Computed values

At the rMS-RPBEl level, Al4CO4 (Cmc21) shows a volume of 12.7 Å³ per atom. Experiment gives Al4CO4 (Cmc21) a volume of 12.46 Å³/atom (diffraction). At the MACE-MPA-0 (machine-learned potential) level, La2AuSi (Pmmm) (remark: doubtful: it relaxed to a cell whose proportions differ from the given one's by over 8%) shows a volume of 26.4 Å³ per atom. At the PET-OMAD-S (machine-learned potential) level, IrPdO2 (R-3m) shows a volume of 12.4 Å³ per atom. According to r²SCAN, ordered CaZn1.5Cd0.5SeTe2 (C2) has a volume of 31.9 Å³ per atom. At the PBEsol level, NaLiTe (P-62m) shows a volume of 24.0 Å³ per atom. When NaLiTe (Pnma) is measured, the volume is 25.07 Å³/atom (diffraction). According to PBEsol, AlGa2AsO7 (Cm) has a volume of 11.3 Å³ per atom. At the MACE-MPA-0 (machine-learned potential) level, CaBiO2I (I4mm) shows a volume of 22.2 Å³ per atom. According to PET-OMat-S (machine-learned potential), ordered Ga0.4Sc0.4Al0.2N (R3m) (at 9 GPa) has a volume of 9.8 Å³ per atom. According to PET-OMat-S (machine-learned potential), Ga2AlBN4 (P-42m) has a volume of 9.8 Å³ per atom. According to PBEsol, Pb2ZnSSe2 (Imm2) has a volume of 24.0 Å³ per atom. According to r2SCAN+rVV10, ZrMoS3Te (P3m1) has a volume of 22.1 Å³ per atom. According to mBEEF, Sc3AlN4 (I4/mmm) has a volume of 10.8 Å³ per atom. According to LDA, CsK2TlCl4 (P2/m) (+1.6% (001) biaxial strain) has a volume of 31.2 Å³ per atom. According to PBEsol, SrCaAgSb (F-43m) has a volume of 27.8 Å³ per atom. At the r2SCAN+SOC level, ordered Nb0.5Ta0.5B (Pmc21) shows a volume of 11.3 Å³ per atom. According to r²SCAN, PtPd3 (P-6m2) has a volume of 15.1 Å³ per atom.